Computed values

Within r²SCAN with spin–orbit coupling, NH4LuP2O7 (#14) is found to have an electronic band gap at the r2SCAN+SOC level of 5.73 eV. Within r²SCAN with spin–orbit coupling, RaPb4Se5 (Immm) is found to have an electronic band gap at the r2SCAN+SOC level of 0.63 eV. Li4ICl3 (#31) was studied in r²SCAN with spin–orbit coupling, where its electronic band gap at the r2SCAN+SOC level equals 5.44 eV. ThZrGe2O8 (#119) was studied in r²SCAN with spin–orbit coupling, where its electronic band gap at the r2SCAN+SOC level equals 4.23 eV. C7H6N2 (P21) was studied in r²SCAN with spin–orbit coupling, where its electronic band gap at the r2SCAN+SOC level equals 3.49 eV. scheelite lanthanum niobate was studied in r²SCAN with spin–orbit coupling, where its electronic band gap at the r2SCAN+SOC level equals 4.67 eV. When LaNbO4 (C2/c) is measured, the optical gap is 4.35 eV (from a fit that allows for excitons, at an unstated temperature, by diffuse reflectance, on a powder). Within r²SCAN with spin–orbit coupling, CH5B9Br5Cs (P4/nmm) is found to have an electronic band gap at the r2SCAN+SOC level of 3.79 eV. Tl5BiSe4 (#12) was studied in r²SCAN with spin–orbit coupling, where its electronic band gap at the r2SCAN+SOC level equals 0.34 eV. BaRuZnH6 (#149) was studied in r²SCAN with spin–orbit coupling, where its electronic band gap at the r2SCAN+SOC level equals 1.09 eV. Within r²SCAN with spin–orbit coupling, GeTe2 (Fdd2) is found to have an electronic band gap at the r2SCAN+SOC level of 0.69 eV. Measurements on GeTe2 (phase not stated) find an optical gap of 0.84 eV (film, annealed at 60 °C, partly crystallised, Tauc plot). Rb2PbZn2Se4 (C2/m) was studied in r²SCAN with spin–orbit coupling, where its electronic band gap at the r2SCAN+SOC level equals 1.48 eV. C6H10N4O (P-1) was studied in r²SCAN with spin–orbit coupling, where its electronic band gap at the r2SCAN+SOC level equals 4.23 eV. Within r²SCAN with spin–orbit coupling, Sr2IBr3 (#166) is found to have an electronic band gap at the r2SCAN+SOC level of 4.41 eV. C7H7NO5U (#2) was studied in r²SCAN with spin–orbit coupling, where its electronic band gap at the r2SCAN+SOC level equals 1.99 eV. Within r²SCAN with spin–orbit coupling, SrCaHfTiO6 (#216) is found to have an electronic band gap at the r2SCAN+SOC level of 3.00 eV. Within r²SCAN with spin–orbit coupling, LiNbTeO6 (#146) is found to have an electronic band gap at the r2SCAN+SOC level of 2.91 eV. Na2BeGe2O6 (Fdd2) was studied in r²SCAN with spin–orbit coupling, where its electronic band gap at the r2SCAN+SOC level equals 4.27 eV. Within r²SCAN with spin–orbit coupling, C16H30Cl4N4O2U (#2) is found to have an electronic band gap at the r2SCAN+SOC level of 2.34 eV. Ba2TaN3 (#64) was studied in r²SCAN with spin–orbit coupling, where its electronic band gap at the r2SCAN+SOC level equals 2.29 eV. C17H14N2O2 (P-1) was studied in r²SCAN with spin–orbit coupling, where its electronic band gap at the r2SCAN+SOC level equals 2.64 eV. rucklidgeite (PbBi2Te4) (#166) was studied in r²SCAN with spin–orbit coupling, where its electronic band gap at the r2SCAN+SOC level equals 0.09 eV. Experimentally, it has a band gap of 0.23 eV (an indirect gap, at 17 K, by angle-resolved photoemission, on a single crystal). C30H28S2 (#2) was studied in r²SCAN with spin–orbit coupling, where its electronic band gap at the r2SCAN+SOC level equals 2.81 eV. low-temperature monoclinic barium bismuthate (#14) was studied in r²SCAN with spin–orbit coupling, where its electronic band gap at the r2SCAN+SOC level equals 0.23 eV. Within r²SCAN with spin–orbit coupling, Ag2Al2Se3S (#5) is found to have an electronic band gap at the r2SCAN+SOC level of 1.94 eV. CeTa4O12 (#139) was studied in r²SCAN with spin–orbit coupling, where its electronic band gap at the r2SCAN+SOC level equals 1.31 eV. AlSiAs3 (#62) was studied in r²SCAN with spin–orbit coupling, where its electronic band gap at the r2SCAN+SOC level equals 0.20 eV. Within r²SCAN with spin–orbit coupling, AgGaI2Br2 (#1) is found to have an electronic band gap at the r2SCAN+SOC level of 2.75 eV. KRhO2 (P63/mmc) was studied in r²SCAN with spin–orbit coupling, where its electronic band gap at the r2SCAN+SOC level equals 1.75 eV. BaZnSn2F8 (P-1) was studied in r²SCAN with spin–orbit coupling, where its electronic band gap at the r2SCAN+SOC level equals 3.89 eV. RhPSe (P21/c) was studied in r²SCAN with spin–orbit coupling, where its electronic band gap at the r2SCAN+SOC level equals 0.49 eV. titanyl sulfate (#62) was studied in r²SCAN with spin–orbit coupling, where its electronic band gap at the r2SCAN+SOC level equals 2.59 eV. Within r²SCAN with spin–orbit coupling, NaLaSn2Se4 (P2/m) is found to have an electronic band gap at the r2SCAN+SOC level of 1.15 eV.